{"formula": "HfAu3", "sg": "Pmmn", "xc": "rev-vdW-DF2", "length of lattice vector a [Å]": 4.818, "cell parameter along the b axis [Å]": 6.066, "length of lattice vector c [Å]": 4.918}
{"formula": "B2 ZrCo", "sg": "Pm-3m", "measured": "a = 3.194 Å (diffraction)", "xc": "HSE06+D3", "length of lattice vector a [Å]": 3.188}
{"formula": "PtTe", "sg": "R-3m", "measured": "a = 3.961, c = 19.815 Å (ZrCl-type rhombohedral, 200 K, hexagonal setting, single crystal x-ray diffraction)", "xc": "OFR2", "length of lattice vector a [Å]": 3.954, "length of lattice vector c [Å]": 20.267}
{"formula": "2H-tin(IV) sulfide", "measured": "a = 3.64 Å (hP3)", "xc": "r²SCAN0", "length of lattice vector a [Å]": 3.651, "length of lattice vector c [Å]": 6.299}